First-principles data

HSE12s predicts that the (11-20) surface of TaNiSi (space group R-3m) (5.8 Å film) has a computed energy gap of 0.00 eV. HSE06+D3 gives Mg₂BrI₃ (space group Pm) a computed energy gap of 4.54 eV. HSE06 gives BeZnS₂ (space group Pmn2₁) a computed energy gap of 3.89 eV. HSE06 predicts that a (110)-oriented surface of Ba₄Sr₃Ca₂ (space group C2/m) (12.5 Å thick) has a computed energy gap of 0.00 eV. HSE06 predicts that TiHg (space group P4/mmm) has a computed energy gap of 0.00 eV. LDA predicts that a (10-11)-oriented surface of Sc₄HfAl₂ (space group R-3m) (8.2 Å thick) has a computed energy gap of 0.00 eV. HSE06 predicts that a (010)-oriented surface of RbHS (space group P2₁/m) (20.2 Å thick) has a computed energy gap of 3.95 eV. HSE06 gives a (010)-oriented surface of BeCdHgTe₃ (space group Cm) (10.9 Å thick) a computed energy gap of 2.04 eV. HSE06 gives a (001)-oriented surface of Cs₂VF₄ (space group I4/mmm) (21.9 Å thick) (remark: not the ground state) a computed energy gap of 1.75 eV. WC gives Sc₄CSe₃ (space group Cmmm) a computed energy gap of 0.00 eV. PBEsol+SOC predicts that Ta₂CrS₆ (space group C2/m) has a computed energy gap of 0.00 eV. rMS-RPBEl predicts that a (001)-oriented film of La₈PdSn₂ (thickness ≈ 13 Å, indices referred to the ordered cell, Lu substituted for the outermost La) has a computed energy gap of 0.00 eV. LDA gives Ba₉In₄ (space group I4/m) a computed energy gap of 0.00 eV. HSE06 predicts that the (10-10) surface of MgVN2 (space group R-3m) (4.2 Å film) has a computed energy gap of 0.00 eV. PBEsol predicts that Hf4Pt4AlInSb2 (space group I-4) has a computed energy gap of 0.94 eV. LDA predicts that Zr3PtPd2Zn3 (space group P-62m) has a computed energy gap of 0.00 eV. HSE06 predicts that Mn4AlZn3 (space group I4/mmm) has a computed energy gap of 0.00 eV. PBEsol gives Y₃IrO₇ (space group Cmcm) a computed energy gap of 0.00 eV. r2SCAN predicts that a (110)-oriented film of ScPd (~9 Å thick, outermost Sc replaced by Y) has a computed energy gap of 0.00 eV. HSE06 gives AlGaO3 (space group P61) a computed energy gap of 5.32 eV. Measurements on AlGaO3 (alloy, R-3c) find a band gap of 6.45 eV (film, XPS energy-loss onset). r2SCAN gives Mn2Ag2AlS6 (space group C2/m) a computed energy gap of 0.00 eV. HISS predicts that Nb₂Mo₂S₃Se₅ (space group Cm) (remark: doubtful) has a computed energy gap of 0.26 eV. HSE06 gives GeSiO₄ (space group Cmmm) a computed energy gap of 5.38 eV. HSE06 predicts that a (100)-oriented surface of W₂B₃ (space group Imm2) (7.6 Å thick) has a computed energy gap of 0.00 eV. PBEsol gives a (11-20)-oriented surface of RbNaTeBr₆ (space group P312) (14.7 Å thick) a computed energy gap of 1.37 eV. PBEsol predicts that a (010)-oriented surface of Y₂Ni₃B₆ (space group Cmmm) (12.9 Å thick) has a computed energy gap of 0.00 eV. HSE06 gives a (101)-oriented surface of Ti₄CoGe₃ (space group I4/mcm) (11.0 Å thick) a computed energy gap of 0.00 eV. r2SCAN predicts that a (010)-oriented film of Ir₂Pt (thickness t ≈ 12 Å) has a computed energy gap of 0.00 eV. r2SCAN predicts that a (100)-oriented surface of SrAu₂Zn₂ (space group I4/mmm) (6.3 Å thick) has a computed energy gap of 0.00 eV. PBEsol gives a (11-20)-oriented surface of KZrTe₂ (space group R3m) (4.1 Å thick) (remark: doubtful: the cell's symmetry or starting geometry may have kept it from a lower structure) a computed energy gap of 0.00 eV. HSE12s predicts that a (0001)-oriented film of Ti₃Mo₂ (~9 Å slab cut parallel to {111} of the cubic parent structure, with Nb occupying the outermost Ti sites) has a computed energy gap of 0.00 eV. r2SCAN gives Ba₄Hg₂AsP₃ (space group P1) a computed energy gap of 0.57 eV.